Relaxed structures from a DFT study of Pt on Mg's site in MgAl2O4 (Fd-3m)

They can include metastable forms and reference structures, such as a clean host or a free molecule. Learned potentials proposed many of the starting structures, and made any amorphous part.

A periodic cell (Al24Mg11O48Pt, charge +2, atomic moments summing to 1.8 μB), relaxed in r2SCAN with forces of up to 0.14 eV/Å left:
84
Lattice="-8.0847 -4.0424 4.0424 -4.0424 4.0424 8.0847 -4.0424 8.0847 -4.0424" pbc="T T T"
Al -4.028 6.026 -2.029
O -5.922 6.202 -1.926
O -9.991 3.98 -0.107
O -4.125 6.209 -0.139
O -5.931 7.995 -0.124
Al -2.129 2 -0.025
Al -8.017 4.063 0.005
Al -6.036 6.081 -0.01
O -3.97 1.893 0.109
O -6.142 4.174 0.099
O -7.96 5.966 0.121
Mg -7.08 1.006 1.004
Pt -11.117 5.265 1.006
Mg -7.069 9.099 1.015
O -3.95 0.099 1.905
O -10.213 1.913 1.911
O -2.132 1.9 1.885
O -7.94 4.16 1.908
O -6.125 5.961 1.898
Al -2.079 0.008 2.011
Al -4.06 2.005 2.019
Al -6.037 4.031 2.013
Al -7.971 6.058 2.036
O -8.19 -0.141 2.142
O -5.962 2.115 2.131
O -4.144 3.908 2.113
O -12.23 3.98 2.131
O -8.208 7.954 2.125
O -9.887 6.047 2.235
Mg -5.05 -1.025 3.011
Mg -9.095 3.061 3.028
Mg -5.04 7.077 3.033
O -8.302 -2.046 3.82
O -9.981 -0.14 3.932
O -4.159 2.107 3.925
O -5.946 3.929 3.918
O -8.179 6.18 3.943
O -9.997 7.954 3.915
Al -8.106 0.084 4.017
Al -6.06 2.034 4.028
Al -4.04 4.019 4.015
Al -8.076 8.079 4.047
Al -12.119 4.063 4.105
Al -10.087 6.058 4.15
O -6.2 0.04 4.173
O -7.972 1.925 4.15
O -10.215 4.16 4.182
O -12.002 5.965 4.163
O -6.169 8.185 4.151
O -7.968 10 4.154
Mg -11.119 1.006 5.043
Mg -7.074 5.024 5.048
Mg -11.108 9.099 5.054
O -7.951 0.043 5.923
O -6.18 1.925 5.942
O -3.933 4.14 5.923
O -12.022 4.174 5.98
O -10.225 5.961 5.997
O -7.971 8.184 5.954
Al -6.045 0.088 6.078
Al -8.095 2.035 6.063
Al -10.109 4.031 6.085
Al -12.133 6.081 6.086
Al -6.065 8.072 6.057
O -9.992 2.115 6.16
O -8.204 3.93 6.176
O -14.049 6.2 6.201
O -5.967 6.17 6.155
O -12.246 7.995 6.193
Mg -9.11 -1.025 7.074
Mg -5.051 3.047 7.072
Mg -9.09 7.077 7.082
O -8.197 2.106 7.964
O -10.01 3.909 7.977
O -12.26 6.209 7.997
Al -10.103 2.005 8.062
Al -8.108 4.018 8.081
Al -14.15 6.026 8.095
O -10.216 0.099 8.173
O -12.013 1.893 8.153
O -6.2 4.141 8.189
Al -10.111 0.006 10.045
O -10.237 1.898 9.99
Al -12.147 1.999 9.994

A periodic cell (Al24Mg11O48Pt, charge +4), relaxed in r2SCAN with forces of up to 0.13 eV/Å left:
84
Lattice="-8.0847 -4.0424 4.0424 -4.0424 4.0424 8.0847 -4.0424 8.0847 -4.0424" pbc="T T T"
Al -4.029 5.929 -2.042
O -5.896 6.206 -1.953
O -4.103 6.219 -0.178
O -5.894 7.995 -0.164
Al -2.152 2.003 0.009
O -9.94 3.872 0.014
Al -7.945 4.056 0.002
Al -6.021 6.08 -0.03
O -3.97 1.896 0.126
O -6.112 4.181 0.087
O -7.953 5.959 0.092
Pt -11.139 5.04 0.848
Mg -7.065 1.012 1.046
Mg -7.07 9.089 0.995
O -3.961 0.114 1.915
O -10.214 1.86 1.899
O -2.13 1.899 1.906
O -7.946 4.173 1.887
O -6.115 5.975 1.87
Al -2.128 0.008 2.008
Al -4.061 2.029 2.034
Al -6.018 4.052 2.02
Al -7.963 6.055 1.988
O -5.956 2.156 2.139
O -4.13 3.935 2.117
O -12.133 3.986 2.092
O -10.091 6.086 2.063
O -8.244 7.924 2.087
O -8.186 -0.151 2.163
Mg -5.053 -0.981 3.038
Mg -9.104 3.062 3.011
Mg -5.012 7.04 3.029
O -9.973 -0.147 3.934
O -4.15 2.144 3.945
O -5.926 3.973 3.929
O -8.252 6.133 3.86
O -10.026 7.925 3.873
O -8.237 -1.849 4.043
Al -8.085 0.154 4.043
Al -6.062 2.074 4.036
Al -4.035 4.034 4.013
Al -8.105 8.03 4.013
O -7.98 1.981 4.146
Al -12.106 4.065 4.138
Al -10.133 6.048 4.136
O -6.185 8.105 4.143
O -7.965 9.961 4.145
O -6.197 0.124 4.156
O -10.23 4.172 4.162
O -12.029 5.963 4.166
Mg -11.102 1.023 5.05
Mg -7.09 5.044 5.045
Mg -11.118 9.092 5.044
O -7.979 0.138 5.938
O -6.189 1.96 5.942
O -7.973 8.116 5.929
Al -6.088 0.124 6.038
O -12.027 4.173 5.99
O -3.895 4.171 6.049
O -10.245 5.965 5.991
Al -8.099 2.068 6.069
Al -10.107 4.045 6.097
Al -12.138 6.071 6.081
Al -6.06 8.027 6.06
O -9.999 2.146 6.169
O -8.21 3.961 6.197
O -5.923 6.131 6.211
O -14.057 6.189 6.215
O -12.264 7.991 6.216
Mg -9.099 -0.998 7.054
Mg -5.076 3.017 7.076
Mg -9.094 7.044 7.086
O -8.203 2.135 7.989
O -10.021 3.92 8
O -12.268 6.197 8.004
Al -10.095 2.023 8.063
Al -8.118 4.037 8.094
Al -14.15 5.906 8.082
O -10.215 0.114 8.183
O -11.992 1.888 8.187
O -6.153 4.161 8.215
Al -10.09 -0.02 9.997
Al -12.137 2.02 9.998
O -10.239 1.877 10.084

A periodic cell (Al24Mg11O48Pt, atomic moments summing to 1.8 μB), relaxed in r2SCAN with forces of up to 0.14 eV/Å left:
84
Lattice="-8.0847 -4.0424 4.0424 -4.0424 4.0424 8.0847 -4.0424 8.0847 -4.0424" pbc="T T T"
Al -4.038 6.064 -2.022
O -5.958 6.174 -1.905
O -9.952 3.9 -0.152
O -4.149 6.18 -0.103
O -5.953 7.982 -0.103
Al -2.099 2.015 -0.049
Al -8.06 4.049 0.004
Al -6.053 6.071 0.001
O -3.967 1.892 0.103
O -6.158 4.157 0.11
O -7.959 5.958 0.132
Mg -7.069 1.007 0.997
Pt -11.113 5.277 1.01
Mg -7.065 9.103 1.01
O -3.951 0.087 1.912
O -10.215 1.919 1.908
O -2.149 1.899 1.885
O -7.941 4.155 1.92
O -6.138 5.95 1.917
Al -2.043 -0.005 2.016
Al -4.054 1.997 2.017
Al -6.049 4.026 2.016
Al -10.074 8.104 2.048
O -8.207 -0.104 2.097
O -5.955 2.112 2.13
O -4.151 3.907 2.12
Al -8.004 6.072 2.064
O -8.162 7.994 2.146
O -12.277 3.9 2.167
O -9.827 6.187 2.292
Mg -5.068 -1.047 3.039
Mg -9.109 3.058 3.012
Mg -5.051 7.088 3.036
O -8.361 -1.911 3.764
O -10.027 -0.103 3.915
O -4.156 2.107 3.922
O -5.947 3.91 3.922
Al -8.115 0.012 4.008
Al -6.067 2.007 4.038
Al -4.038 4.015 4.022
O -8.131 6.203 3.991
O -9.977 7.992 3.959
O -7.981 1.908 4.142
Al -12.119 4.05 4.06
Al -10.058 6.071 4.116
Al -8.068 8.1 4.054
O -6.163 8.216 4.145
O -6.189 0.079 4.163
O -10.203 4.155 4.179
O -11.99 5.958 4.162
O -7.967 10.007 4.155
Mg -7.076 5.006 5.047
Mg -11.127 1.007 5.054
Mg -11.113 9.102 5.056
O -7.96 0.08 5.933
O -3.939 4.142 5.916
O -6.168 1.911 5.954
O -12.013 4.156 5.964
O -10.205 5.95 5.982
Al -6.074 8.093 6.049
O -7.978 8.216 5.959
Al -8.085 2.007 6.056
Al -10.107 4.026 6.073
Al -12.12 6.07 6.07
O -6.015 6.194 6.108
O -9.994 2.112 6.167
O -8.201 3.91 6.175
O -14.026 6.176 6.166
O -12.226 7.981 6.17
Mg -9.084 -1.047 7.053
Mg -5.036 3.054 7.088
Mg -9.087 7.088 7.071
O -8.202 2.107 7.966
O -10.004 3.907 7.972
O -12.225 6.178 7.973
Al -10.106 1.997 8.069
Al -8.101 4.014 8.084
Al -14.143 6.063 8.086
O -10.211 0.087 8.172
O -12.019 1.892 8.157
O -6.208 4.142 8.183
O -10.237 1.899 9.975
Al -12.171 2.015 10.025
Al -10.106 -0.004 10.081

A periodic cell (Al24Mg11O48Pt, charge -2), relaxed in r2SCAN with forces of up to 0.38 eV/Å left:
84
Lattice="-8.0847 -4.0424 4.0424 -4.0424 4.0424 8.0847 -4.0424 8.0847 -4.0424" pbc="T T T"
Al -4.024 6.09 -2.001
Al -6.11 8.037 -1.995
O -5.972 6.13 -1.868
O -9.935 3.87 -0.186
O -4.138 6.15 -0.075
O -5.973 7.964 -0.08
Al -2.111 1.905 -0.033
Al -8.11 4.057 -0.006
Al -6.063 6.065 0.007
O -4 1.884 0.109
O -6.184 4.157 0.11
O -7.965 5.97 0.127
Mg -7.083 9.144 0.977
Mg -7.092 0.975 1.062
O -2.207 1.846 1.893
O -7.969 4.185 1.918
O -6.163 5.965 1.914
O -4.071 0.071 1.979
O -10.16 1.877 1.956
Al -4.089 1.972 2.016
Al -6.066 4.05 1.996
Al -8.057 6.109 2.029
Al -10.062 -0.024 2.054
O -5.985 2.158 2.124
O -4.154 3.922 2.057
O -8.126 -0.229 2.223
O -12.302 3.869 2.18
O -9.887 6.326 2.231
O -8.116 8.048 2.182
Mg -9.097 3.075 3.02
Mg -5.047 7.096 3.009
Mg -5.248 -1.098 3.157
O -8.565 -2.716 3.553
O -4.133 2.153 3.867
O -5.933 3.976 3.887
Al -3.964 4.008 3.93
O -9.894 -0.229 3.991
Al -12.123 4.057 4.006
O -8.165 6.216 3.952
O -9.934 8.047 4.001
Al -6.027 2.122 4.08
O -10.199 4.186 4.148
Al -10.088 6.109 4.061
Al -8.035 8.125 4.082
Al -7.944 -0.002 4.174
O -6.038 0.316 4.238
O -7.949 1.974 4.169
O -11.99 5.97 4.152
O -6.117 8.218 4.178
O -7.932 10.022 4.184
Pt -7.236 -2.243 4.88
Mg -11.055 0.975 5.025
Mg -7.101 5.027 5.017
Mg -11.139 9.144 5.035
O -3.843 4.01 5.739
O -12.006 4.158 5.932
O -6.1 2.1 6.017
O -10.204 5.964 5.955
Al -14.112 8.037 6.006
O -7.939 8.218 6
Al -5.979 0.167 6.139
O -7.88 0.316 6.079
Al -8.036 2.122 6.09
O -9.993 2.158 6.131
Al -10.12 4.05 6.051
O -13.986 6.13 6.143
Al -12.11 6.065 6.054
O -6.054 6.21 6.063
O -12.197 7.965 6.144
O -8.23 3.976 6.184
Mg -8.961 -1.097 6.87
Mg -9.107 7.095 7.069
Mg -4.915 3.292 7.202
O -10.138 0.071 8.046
Al -10.101 1.973 8.028
O -8.25 2.152 7.984
O -10.06 3.921 7.963
O -12.19 6.15 7.979
O -12.009 1.884 8.117
Al -14.117 6.091 8.092
Al -8.187 4.007 8.153
O -6.378 4.01 8.274
O -10.224 1.846 9.909
Al -12.149 1.905 10.007

A periodic cell (Al24Mg11O48Pt, charge -1, atomic moments summing to 0.9 μB), relaxed in r2SCAN with forces of up to 0.25 eV/Å left:
84
Lattice="-8.0847 -4.0424 4.0424 -4.0424 4.0424 8.0847 -4.0424 8.0847 -4.0424" pbc="T T T"
Al -4.021 6.099 -2.007
Al -6.101 8.051 -2.009
O -5.96 6.151 -1.878
O -9.962 3.909 -0.17
O -4.13 6.174 -0.091
O -5.961 7.98 -0.092
Al -2.115 1.908 -0.048
Al -8.105 4.071 -0.002
Al -6.052 6.075 0.005
O -3.994 1.885 0.1
O -6.178 4.167 0.109
O -7.96 5.981 0.132
Pt -11.203 5.761 0.913
Mg -7.097 0.979 1.042
Mg -7.069 9.142 0.989
O -2.182 1.86 1.879
O -7.962 4.19 1.919
O -6.147 5.966 1.913
Al -10.077 -0.021 2.04
O -4.034 0.077 1.955
O -10.166 1.888 1.951
Al -4.079 1.977 2.005
Al -6.064 4.043 1.996
Al -8.024 6.108 2.043
O -5.983 2.138 2.123
O -4.153 3.911 2.067
Al -10.018 8.232 2.098
O -8.133 -0.22 2.223
O -12.286 3.909 2.154
O -8.124 8.042 2.174
O -9.856 6.29 2.261
Mg -9.101 3.088 3.015
Mg -5.045 7.101 3.013
Mg -5.166 -1.077 3.094
O -8.517 -2.629 3.6
O -4.144 2.126 3.872
O -5.938 3.952 3.89
Al -3.989 4.004 3.946
O -9.894 -0.22 3.984
Al -12.119 4.071 4.012
O -8.149 6.223 3.968
O -9.943 8.041 3.992
Al -8.008 0.07 4.109
Al -6.032 2.087 4.062
Al -10.073 6.108 4.093
Al -8.035 8.126 4.081
O -6.102 0.222 4.216
O -7.958 1.966 4.159
O -10.198 4.19 4.155
O -11.985 5.981 4.157
O -6.119 8.223 4.177
O -7.936 10.024 4.181
Mg -11.075 0.978 5.02
Mg -7.096 5.017 5.021
Mg -11.128 9.141 5.048
O -3.873 4.026 5.762
O -12.007 4.167 5.938
O -7.901 0.222 6.014
O -6.121 2.041 5.996
O -10.205 5.966 5.969
Al -14.127 8.052 6.015
O -7.94 8.223 5.998
O -9.994 2.138 6.134
Al -8.055 2.087 6.084
Al -10.121 4.043 6.053
Al -12.112 6.075 6.065
O -6.041 6.198 6.076
O -8.227 3.952 6.179
O -13.995 6.152 6.158
O -12.209 7.98 6.156
Mg -9.022 -1.077 6.95
Mg -9.104 7.101 7.072
Mg -4.935 3.252 7.182
Al -10.112 1.977 8.037
O -8.245 2.125 7.972
O -10.05 3.911 7.964
O -12.208 6.174 7.987
O -10.162 0.077 8.082
O -12.017 1.885 8.123
Al -8.171 4.004 8.127
Al -14.124 6.099 8.097
O -6.355 4.026 8.244
O -10.238 1.86 9.934
Al -12.165 1.908 10.002

A periodic cell (Al24Mg11O48Pt, charge +3, atomic moments summing to 0.9 μB), relaxed in r2SCAN with forces of up to 0.18 eV/Å left:
84
Lattice="-8.0847 -4.0424 4.0424 -4.0424 4.0424 8.0847 -4.0424 8.0847 -4.0424" pbc="T T T"
Al -4.018 5.958 -2.058
O -5.9 6.205 -1.958
O -4.113 6.215 -0.181
O -5.897 7.993 -0.169
Al -2.138 2.035 0.017
O -9.907 3.798 0.036
Al -7.956 4.023 0.002
Al -6.024 6.074 -0.034
O -3.969 1.903 0.131
O -6.114 4.173 0.092
O -7.957 5.944 0.089
Pt -11.128 5.043 0.784
Mg -7.063 9.083 0.998
Mg -7.06 1.008 1.051
O -3.954 0.12 1.921
O -10.207 1.847 1.896
O -2.142 1.908 1.917
O -7.939 4.165 1.892
O -6.121 5.971 1.872
Al -2.105 0.013 2.004
Al -4.06 2.035 2.043
Al -6.019 4.054 2.025
Al -7.985 6.05 1.982
O -10.106 6.133 2.035
O -5.953 2.157 2.146
O -12.119 3.95 2.055
O -4.128 3.946 2.13
O -8.243 7.923 2.08
O -8.194 -0.142 2.159
Mg -9.111 3.055 2.995
Mg -5.009 7.04 3.029
Mg -5.047 -0.973 3.053
O -10.015 -0.112 3.926
O -5.926 3.975 3.943
O -8.251 6.135 3.855
O -10.025 7.925 3.873
Al -8.113 0.143 4.048
Al -6.066 2.07 4.043
O -4.148 2.149 3.958
Al -4.034 4.038 4.024
Al -8.103 8.037 4.007
O -8.274 -1.78 4.079
O -6.207 0.139 4.149
O -7.986 1.981 4.149
Al -12.1 4.058 4.105
O -10.223 4.163 4.148
Al -10.134 6.043 4.103
O -6.181 8.107 4.137
O -7.961 9.954 4.129
O -12.027 5.956 4.154
Mg -11.116 1.037 5.047
Mg -7.097 5.054 5.047
Mg -11.113 9.085 5.046
O -7.994 0.163 5.949
O -6.19 1.948 5.947
O -7.985 8.127 5.919
Al -6.101 0.089 6.032
O -12.019 4.155 5.969
O -10.231 5.956 5.969
Al -8.1 2.066 6.074
Al -10.107 4.043 6.089
O -3.891 4.179 6.085
Al -12.125 6.054 6.076
Al -6.071 8.039 6.063
O -10.004 2.147 6.178
O -8.208 3.96 6.199
O -5.932 6.142 6.21
O -14.042 6.176 6.201
O -12.252 7.977 6.208
Mg -9.096 -0.996 7.054
Mg -5.082 3.011 7.088
Mg -9.095 7.047 7.078
O -8.201 2.137 7.999
O -10.016 3.918 8.008
O -12.228 6.158 7.983
Al -10.092 2.026 8.073
Al -8.115 4.043 8.099
Al -14.129 5.917 8.083
O -10.214 0.117 8.203
O -11.99 1.89 8.21
O -6.16 4.175 8.213
Al -10.081 -0.029 10.027
Al -12.142 2.034 10.032
O -10.24 1.873 10.121

A periodic cell (Al24Mg11O48Pt, charge +4), relaxed in r2SCAN with forces of up to 0.12 eV/Å left:
84
Lattice="-8.0847 -4.0424 4.0424 -4.0424 4.0424 8.0847 -4.0424 8.0847 -4.0424" pbc="T T T"
Al -4.023 6.05 -2.065
O -5.898 6.273 -1.966
O -4.111 6.294 -0.196
O -5.906 8.065 -0.183
Al -2.19 2.03 -0.039
O -10.155 4.113 0.019
Al -8.015 4.119 0.004
Al -6.025 6.133 -0.04
O -4.021 1.922 0.094
O -6.142 4.223 0.082
O -7.94 6.004 0.106
Mg -7.113 1.039 0.971
Pt -11.128 5.552 0.981
Mg -7.07 9.129 1.004
O -3.983 0.111 1.876
O -10.224 1.933 1.904
O -2.205 1.909 1.854
O -7.945 4.196 1.902
O -6.112 6.002 1.872
Al -2.113 0.05 1.966
Al -4.105 2.019 2
Al -6.04 4.073 1.984
O -12.125 4.156 1.987
Al -7.942 6.102 2.009
O -8.205 -0.126 2.114
O -6.01 2.128 2.141
O -4.171 3.923 2.091
O -8.219 7.981 2.102
O -9.848 5.995 2.258
Mg -5.024 -1.077 2.934
Mg -9.111 3.08 3.019
Mg -5.055 7.12 3.021
O -8.365 -2.117 3.742
O -9.992 -0.127 3.922
O -4.211 2.112 3.924
O -5.98 3.969 3.91
O -8.206 6.226 3.913
O -10.027 7.979 3.889
Al -8.137 0.032 3.962
Al -6.084 2.126 4.007
Al -4.056 4.048 3.974
Al -8.093 8.119 4.029
Al -12.117 4.123 4.114
O -6.189 8.214 4.138
O -7.993 10.021 4.134
O -6.241 -0.247 4.178
O -7.978 1.847 4.186
O -10.221 4.203 4.182
O -12.02 6.002 4.2
Al -10.115 6.103 4.174
Mg -11.145 1.04 5.013
Mg -7.085 5.104 5.017
Mg -11.123 9.135 5.041
O -7.863 -0.6 5.798
O -6.262 1.852 5.904
O -3.966 4.156 5.888
O -7.984 8.209 5.934
Al -8.111 2.246 6.031
O -12.043 4.22 5.987
O -10.259 6.013 6.011
Al -6.083 8.105 6.037
Al -6.03 0.042 6.071
O -9.969 2.139 6.112
Al -10.152 4.096 6.087
Al -12.165 6.137 6.101
O -5.975 6.207 6.142
O -8.225 4.036 6.152
O -14.088 6.27 6.221
O -12.302 8.07 6.216
Mg -5.079 3.052 7.046
Mg -9.193 -1.116 7.105
Mg -9.106 7.122 7.068
O -8.2 2.125 7.895
Al -10.12 2.017 8.014
O -10.034 3.924 7.954
O -12.314 6.291 8.009
O -10.237 0.111 8.133
O -12.03 1.907 8.101
Al -8.151 4.072 8.076
O -6.235 4.164 8.148
Al -14.189 6.066 8.102
O -10.265 1.909 9.931
Al -12.16 2.027 9.927
Al -10.147 0.045 10.01

A periodic cell (Al24Mg11O48Pt, charge +4), relaxed in r2SCAN with forces of up to 0.22 eV/Å left:
84
Lattice="-8.0847 -4.0424 4.0424 -4.0424 4.0424 8.0847 -4.0424 8.0847 -4.0424" pbc="T T T"
O -4.27 7.823 -2.145
Al -4.004 5.896 -2.039
O -5.916 6.145 -1.928
O -4.077 6.205 -0.173
O -5.908 7.979 -0.155
Al -2.093 1.974 0.024
O -10.045 3.984 0.036
Al -7.956 4.05 0.007
Al -5.993 6.048 -0.022
O -3.949 1.882 0.134
O -6.094 4.151 0.079
O -7.897 5.951 0.072
Mg -7.047 9.118 0.984
Mg -7.083 1.003 1.096
Pt -11.094 5.042 1.352
O -9.837 6.335 1.81
O -3.963 0.099 1.935
O -10.182 1.817 1.906
O -2.103 1.864 1.904
O -7.901 4.184 1.871
O -6.081 5.969 1.867
Al -2.14 -0.026 2.006
Al -4.055 2.021 2.037
Al -5.991 4.049 2.014
Al -7.922 6.071 1.986
O -5.953 2.156 2.139
O -4.106 3.925 2.12
O -8.168 7.976 2.118
O -8.149 -0.196 2.211
Mg -9.025 3.011 2.915
Mg -4.967 7.038 3.014
Mg -5.07 -1.02 3.066
O -10.385 4.363 3.352
O -4.144 2.138 3.932
O -5.923 3.976 3.918
O -8.23 6.128 3.871
O -10 7.943 3.883
O -8.02 -2.097 4.004
O -9.923 -0.194 3.976
Al -6.051 2.099 4.038
Al -4.02 4.037 4.029
Al -8.044 8.029 4.024
Al -8.061 0.102 4.064
O -6.172 0.17 4.145
Al -12.163 4.037 4.059
O -12.023 5.973 4.109
Al -10.094 6.117 4.097
O -7.937 9.916 4.149
O -7.984 1.972 4.154
O -6.125 8.092 4.154
Mg -11.079 0.997 5.035
Mg -11.14 9.088 5.03
Mg -7.052 5.049 5.062
O -7.941 0.126 5.941
O -11.93 4.143 5.887
O -10.209 5.88 5.909
O -7.938 8.082 5.941
Al -6.037 0.169 6.043
O -6.173 1.994 5.952
O -3.891 4.119 5.955
Al -8.09 2.074 6.057
Al -12.14 6.076 6.067
Al -6.015 7.992 6.084
O -10.005 2.18 6.156
O -8.254 3.978 6.17
O -5.875 6.099 6.246
O -14.031 6.186 6.233
O -12.252 7.97 6.225
Al -10.109 4.039 6.297
Mg -9.125 -0.969 7.029
Mg -5.01 3.038 7.108
Mg -9.079 7.01 7.076
O -8.198 2.14 7.958
O -12.239 6.181 7.997
Al -10.084 1.993 8.111
O -10.011 3.923 8.077
Al -8.098 4.03 8.119
Al -14.127 5.922 8.106
O -10.19 0.103 8.184
O -11.973 1.897 8.2
O -6.199 4.124 8.199
Al -10.109 -0.001 10.046
O -10.181 1.871 10.019
Al -12.069 1.958 10.07

A periodic cell (Al24Mg11O48Pt, charge +3, atomic moments summing to 0.9 μB), relaxed in r2SCAN with forces of up to 0.21 eV/Å left:
84
Lattice="-8.0847 -4.0424 4.0424 -4.0424 4.0424 8.0847 -4.0424 8.0847 -4.0424" pbc="T T T"
Al -4.023 6.022 -2.112
O -5.91 6.23 -2.009
O -4.123 6.262 -0.244
O -5.906 8.022 -0.202
Al -6.012 6.099 -0.061
Al -2.183 2.067 0.019
Al -7.925 4.02 -0.004
O -4.025 1.924 0.128
O -9.802 3.756 0.058
O -6.083 4.185 0.08
O -7.893 5.944 0.079
Pt -11.12 5.067 0.448
Mg -7.047 9.094 1.001
Mg -7.046 1.024 1.071
O -3.986 0.136 1.934
O -10.21 1.861 1.875
O -2.199 1.952 1.923
O -12.141 4.048 1.907
O -7.901 4.168 1.888
O -6.102 5.989 1.871
O -10.109 6.09 1.918
Al -2.077 0.046 1.975
Al -4.08 2.035 2.03
Al -6.025 4.09 2.002
Al -8.018 6.054 1.954
O -8.244 7.934 2.043
O -4.118 3.988 2.098
O -8.207 -0.11 2.161
O -5.946 2.197 2.168
O -6.274 -2.219 2.594
Mg -9.128 3.087 2.943
Mg -4.986 7.042 3.049
Mg -4.988 -0.903 3.187
O -8.258 6.139 3.826
O -10.038 7.93 3.837
O -10.062 -0.07 3.896
Al -4.029 4.06 3.901
Al -8.149 0.175 4.05
O -4.136 2.208 3.983
O -5.888 4.019 3.967
Al -12.109 4.09 4.018
Al -10.147 6.047 4.013
Al -8.105 8.037 3.981
O -8.392 -1.709 4.126
O -8.005 2.028 4.143
Al -6.078 2.108 4.065
O -10.234 4.174 4.105
O -12.038 5.974 4.132
O -6.169 8.104 4.13
O -7.944 9.924 4.098
O -6.231 0.21 4.151
Mg -11.161 1.08 4.955
Mg -7.129 5.069 5.041
Mg -11.111 9.083 5.029
O -12.022 4.144 5.93
O -10.225 5.955 5.921
O -7.999 8.152 5.891
Al -6.115 0.063 6.013
O -8.027 0.197 5.954
O -6.204 1.975 5.963
Al -10.126 4.068 6.027
Al -6.103 8.063 6.048
O -10.041 2.144 6.125
Al -8.1 2.086 6.051
Al -12.107 6.046 6.052
Al -14.078 8.034 6.116
O -8.245 3.962 6.198
O -14.026 6.175 6.194
O -5.972 6.158 6.203
O -12.223 7.98 6.195
Mg -9.107 7.064 7.028
Mg -9.115 -0.982 7.059
Mg -5.154 2.975 7.211
Al -10.112 2.031 7.929
O -8.26 2.129 8.008
O -10.056 3.887 8.008
O -12.179 6.133 7.956
Al -8.151 4.058 8.11
Al -14.103 5.914 8.076
O -6.258 4.202 8.202
O -10.255 0.169 8.333
O -11.956 1.867 8.347
Al -12.196 2.084 10.165
O -11.919 0.221 10.678

A periodic cell (Al24Mg11O48Pt, charge +1, atomic moments summing to 2.7 μB), relaxed in r2SCAN with forces of up to 0.21 eV/Å left:
84
Lattice="-8.0847 -4.0424 4.0424 -4.0424 4.0424 8.0847 -4.0424 8.0847 -4.0424" pbc="T T T"
Al -4.032 5.995 -2.035
O -5.942 6.145 -1.927
O -9.93 3.861 -0.184
O -4.137 6.155 -0.129
O -5.94 7.951 -0.124
Al -2.059 2.004 -0.025
Al -8.014 4.014 -0.024
Al -6.044 6.044 -0.021
O -3.935 1.888 0.094
O -6.144 4.136 0.095
O -7.96 5.928 0.09
Mg -7.052 0.991 0.992
Pt -11.104 5.034 0.983
Mg -7.062 9.082 0.984
O -3.933 0.087 1.895
O -10.204 1.893 1.888
O -2.116 1.884 1.885
O -7.962 4.142 1.884
O -6.15 5.934 1.888
Al -2.061 -0.027 2.008
Al -4.037 2.003 2.004
Al -6.038 4.021 2.007
Al -8.023 6.051 2.005
O -8.183 -0.123 2.106
O -5.944 2.117 2.112
O -4.132 3.909 2.108
O -9.938 6.211 2.148
O -8.17 7.962 2.117
O -12.276 3.867 2.151
Mg -5.051 -1.033 3.018
Mg -9.082 3.023 3.008
Mg -5.033 7.048 3.008
O -8.227 -1.88 3.862
O -9.984 -0.128 3.911
O -4.14 2.113 3.909
O -5.934 3.922 3.91
O -8.181 6.155 3.915
O -9.977 7.959 3.919
Al -8.075 0.037 4.016
Al -6.047 2.017 4.019
Al -4.025 4.019 4.014
Al -8.069 8.059 4.022
O -6.164 0.1 4.137
O -7.959 1.914 4.133
Al -12.117 4.021 4.071
O -10.206 4.141 4.127
O -12.001 5.935 4.126
Al -10.088 6.051 4.072
O -6.157 8.155 4.135
O -7.949 9.974 4.136
Mg -11.102 0.993 5.037
Mg -7.061 5.028 5.032
Mg -11.108 9.079 5.029
O -7.952 0.097 5.927
O -6.156 1.91 5.936
O -12.003 4.135 5.944
O -3.911 4.138 5.934
O -10.204 5.934 5.946
O -7.96 8.162 5.936
Al -6.041 0.037 6.049
Al -8.072 2.016 6.044
Al -12.113 6.045 6.043
Al -6.047 8.058 6.046
O -9.98 2.116 6.149
Al -10.089 4.02 6.052
O -8.185 3.921 6.155
O -14.019 6.146 6.155
O -5.943 6.151 6.153
O -12.217 7.951 6.154
Mg -9.076 -1.032 7.039
Mg -5.033 3.022 7.062
Mg -9.083 7.052 7.06
O -8.181 2.115 7.951
O -9.986 3.909 7.955
O -12.22 6.149 7.955
Al -10.087 2.001 8.057
Al -8.081 4.02 8.063
Al -14.122 5.986 8.062
O -10.196 0.087 8.152
O -11.998 1.887 8.158
O -6.161 4.136 8.181
Al -10.084 -0.028 10.028
O -10.209 1.885 9.975
Al -12.119 2.007 10.034
